Calculated properties

LiCH3O3 (Pna21), at 4 GPa by r²SCAN+rVV10 => calculated minimum direct energy gap 5.672 eV
tetragonal Ge<sub>2</sub>CO<sub>2</sub> (#119) by PBE+D3(BJ) => static dielectric constant 9.1
hexagonal SrAlSn intermetallic (#187) by DFT (PBEsol) => frequency of the lowest Γ-point optical mode (negative values denote imaginary frequencies) -27.21 cm^-1
trigonal scandium aluminum phosphide (ScAlP<sub>2</sub>) (#156) by DFT (PBE) => second-order elastic constant C<sub>13</sub> 54.98 GPa, second-order elastic constant C<sub>33</sub> 104.9 GPa, second-order elastic constant C<sub>44</sub> 10.81 GPa, ν<sub>H</sub> 0.383, polycrystalline longitudinal sound velocity 6.260 km s⁻¹, aggregate shear-wave velocity V<sub>S</sub> 2.723 km s⁻¹
hexagonal TiSiC<sub>2</sub> (#186) by DFT (PBE) => calculated band gap E<sub>g</sub> 1.03 eV
orthorhombic Mn<sub>2</sub>PtNi<sub>5</sub> intermetallic (#65), ε_[100] = -1%, uniaxial by PET-OMat-S (machine-learned potential) => atomic volume 11.9 Å^3/atom
Pt6PbSb (P4/mmm) by MACE-MPA-0 (machine-learned potential) => frequency of the lowest Γ-point optical mode (negative values denote imaginary frequencies) 47.76 cm^-1
Ge2Sb2S5, sheet by TPSS => E<sub>vac</sub> − E<sub>VBM</sub> 5.58 eV
zincblende magnesium telluride by GW (G₀W₀@LDA) => calculated band gap E<sub>g</sub> 3.60 eV; vs expt.: band gap 3.4 eV (zincblende, direct, low temperature)
orthorhombic lead titanium tin oxide (Pb<sub>2</sub>TiSnO<sub>6</sub>) (#25) by TPSS (remark: doubtful: it includes the strain energy of another functional's geometry) => E<sub>f</sub> -1.94 eV atom⁻¹
HfZrO4 (Cmmm) by HSE06@PBE => calculated minimum direct energy gap 5.593 eV
trigonal trimagnesium diarsenide, biaxially strained by +1% in the (10-10) plane by PET-MAD-S 1.6+D3(BJ) (machine-learned potential) => atomic volume 20.9 Å^3/atom; vs expt.: unstrained Mg3As2 (Pn-3m): volume 22.70 Å³/atom (diffraction)
TiCu (R-3m) by revTPSS (remark: doubtful: it includes the strain energy of another functional's geometry) => relative energy vs. the P-6m2 polymorph 3.59 meV atom⁻¹
Sn<sub>2</sub>CO<sub>2</sub>, free-standing 2D crystal, under an in-plane biaxial strain of +3% by DFT (r2SCAN) => strain energy E<sub>s</sub> 14.31 meV atom⁻¹, mean in-plane 2D stress (positive = tensile) 3.152 N/m
tetragonal CoPd intermetallic (#123) by DFT (PBE) => ρ<sub>calc</sub> 10.28 g/cc, avg. NN distance r<sub>NN</sub> 2.658 angstrom, unit-cell parameter a 2.672 angstrom, lattice parameter c 3.740 angstrom, average distance from the Co site to its 12 nearest neighbors 2.663 angstrom
trigonal La<sub>2</sub>Au<sub>2</sub>GeIn (#156) by DFT (PBEsol) => density of states N(E) averaged over approximately E<sub>F</sub> ± 0.2 eV 0.669 states/eV per atom
MnFe2Pd4Ni5 (Pmm2) by WC => density of states N(E) averaged over approximately E<sub>F</sub> ± 0.4 eV 0.763 states/eV per atom, spin polarization around the Fermi energy -41.95 %, largest local magnetic moment (spin contribution) 3.658 μ_B
rock-salt rubidium bromide (#225) by DFT (PBEsol) => atomic volume 40.1 Å^3/atom; vs expt.: volume 40.65 Å³/atom (diffraction)
orthorhombic niobium vanadium oxide (NbVO<sub>4</sub>) (#65) by BLYP => net magnetization 0.32 μB per atom
monoclinic ruthenium cobalt nickel silicide (RuCo<sub>3</sub>NiSi<sub>10</sub>) (#8), at 12 gigapascals by r²SCAN+rVV10 => density of states N(E) averaged over approximately E<sub>F</sub> ± 0.4 eV 0.300 states/eV per atom
monoclinic indium gallium aluminum phosphide (In<sub>3</sub>Ga<sub>2</sub>Al<sub>3</sub>P<sub>8</sub>) (#8), biaxially strained by +1.5% in the (001) plane by PBE0@PBE => calculated minimum direct energy gap 2.769 eV
trigonal HfSSe (#156) by PET-OMAD-S+D3(BJ) (machine-learned potential) => frequency of the lowest Γ-point optical mode (negative values denote imaginary frequencies) 113.2 cm^-1
tetragonal BaHfO<sub>2</sub>S (#99) by DFT (PBE) => E<sub>f</sub> -2.82 eV atom⁻¹
cubic sodium platinum hydride (Na<sub>2</sub>PtH<sub>6</sub>) (#225) by HSE06@PBE => calculated minimum direct energy gap 5.351 eV
tetragonal In<sub>4</sub>PSb<sub>3</sub> (#115) by DFT (r2SCAN) => K<sub>0</sub> 48 GPa
tetragonal Nb<sub>3</sub>Ga<sub>2</sub> intermetallic (#127) by DFT (PBE) => unit-cell parameter a 6.946 angstrom, lattice parameter c 3.516 angstrom, ρ<sub>calc</sub> 8.186 g/cc, avg. NN distance r<sub>NN</sub> 2.593 angstrom; vs expt.: a = 6.922, c = 3.5 Å (diffraction)
trigonal SnBi<sub>2</sub>Sb<sub>2</sub>Te<sub>7</sub> (#164), at 0.5 gigapascals by PBE+D3(BJ) (remark: doubtful: the gap is so narrow that the bands may be crossed or inverted) => calculated band gap E<sub>g</sub> 0.11 eV
InGaAl4N6 (Cm), -0.75% axial strain in the [100] direction by DFT (PBEsol) => unit-cell parameter a 11.65 angstrom, lattice parameter b 3.188 angstrom, lattice parameter c 7.583 angstrom, ρ<sub>calc</sub> 4.591 g/cc, avg. NN distance r<sub>NN</sub> 1.908 angstrom, shortest bond length from Al to its first coordination sphere 1.857 angstrom
Ba2TiSnO6 (Amm2), +2.4% uniaxial strain along [001] by DFT (PBEsol) => electron band mass 0.47 m₀
orthorhombic aluminum gallium nitride (AlGa<sub>2</sub>N<sub>3</sub>) (#44), biaxially strained by +1% in the (001) plane by DFT (PBEsol) => static dielectric constant 9.9
rhombohedral SnSiGe<sub>2</sub> (#160), biaxially strained by -2% in the (0001) plane by DFT (PBE) => calculated band gap E<sub>g</sub> 0.00 eV
trigonal carborundum (#156) by DFT (PBEsol) => calculated minimum direct energy gap 2.755 eV; vs expt.: SiC (cubic, F-43m): smallest direct gap 6.0 eV (300 K)